1. SiCl$_{3}$ [C2/m], under +2.25% shear between [010] and [100]: HSE06@PBE theoretical E$_{gap}$ 6.11 eV
2. VMoSe$_{4}$ [P-6m2], (0001) in-plane biaxial strain of -2.25%: rSCAN theoretical E$_{gap}$ 0.16 eV
3. Ti$_{2}$YCsO$_{6}$ [P4/mmm], at 10 gigapascals: DFT-LDA theoretical E$_{gap}$ 1.38 eV
4. AlMo$_{2}$Ti [Fm-3m], constrained to the TiRu$_{2}$Al lattice: DFT-LDA theoretical E$_{gap}$ 0.00 eV
5. PdK$_{2}$H$_{4}$ [I4/mmm]: DFT (PBEsol) theoretical E$_{gap}$ 2.62 eV
6. GeSi$_{4}$C$_{5}$ [P3m1]: HSE06+D3(BJ) theoretical E$_{gap}$ 2.31 eV
7. PdPtSi$_{4}$ [R-3m]: DFT (PBE) theoretical E$_{gap}$ 0.00 eV
8. CuPt-ordered AlGaAs$_{2}$, at 0.5 gigapascals: DFT (PBEsol) theoretical E$_{gap}$ 0.65 eV
9. WCrCN [P3m1]: r2SCAN meta-GGA theoretical E$_{gap}$ 0.00 eV
10. Ga$_{4}$PBi$_{2}$Sb [I-42m], at 1.5 gigapascals: PBE+D3 theoretical E$_{gap}$ 0.00 eV
11. ReMoS$_{2}$Te$_{2}$ [P3m1], +0.8% uniaxial strain parallel to [0001]: PBE+D3(BJ) theoretical E$_{gap}$ 0.00 eV
12. NaBi3 [Pm-3m]: DFT (PBE) theoretical E$_{gap}$ 0.00 eV
13. Zr3HfO8 [P-4m2], -1% biaxial strain in the (001) plane: DFT (PBEsol) theoretical E$_{gap}$ 4.13 eV
14. gamma-brass Zn$_{8}$Cu$_{5}$, (001) in-plane biaxial strain of -0.5%: DFT (PBE) theoretical E$_{gap}$ 0.00 eV [measured: unstrained Zn8Cu5 (I-43m): band gap = 0 eV (metallic, no gap)]
15. Al$_{2}$CuCo [P4/mmm], at 2 gigapascals: r2SCAN meta-GGA theoretical E$_{gap}$ 0.00 eV
16. ErNbO4 [Cmmm]: PBE0 theoretical E$_{gap}$ 4.59 eV
17. Ge$_{5}$Si$_{9}$ [R3m], +1.5% uniaxial strain parallel to [0001]: HSE06 hybrid DFT theoretical E$_{gap}$ 1.03 eV
18. PtKCsF$_{6}$ [F-43m], +1% uniaxial strain parallel to [111]: DFT (PBE) theoretical E$_{gap}$ 2.66 eV
19. Sn$_{2}$BiNaO$_{6}$ [P4mm], at 4.5 gigapascals: GLLB-SC theoretical E$_{gap}$ 4.00 eV
20. ScB2N3 [Cm]: DFT-LDA theoretical E$_{gap}$ 0.53 eV
21. Sn$_{9}$Si$_{7}$ [Cmm2], (001) in-plane biaxial strain of -0.8%: DFT (PBEsol) (remark: doubtful: the gap is so narrow that the bands may be crossed or inverted) theoretical E$_{gap}$ 0.03 eV
22. MoSe$_{2}$, two-dimensional structure, +1.5% in-plane biaxial strain: HSE06 hybrid DFT theoretical E$_{gap}$ 0.00 eV
23. HfSSe [P3m1]: HSE06 hybrid DFT theoretical E$_{gap}$ 1.24 eV
24. CdZnSSe [P3m1]: GW (G₀W₀@LDA) theoretical E$_{gap}$ 1.22 eV [measured: Cd0.5Zn0.5S0.5Se0.5 (wurtzite, P63mc): band gap = 2.43 eV (film, 300 K, optical transmission)]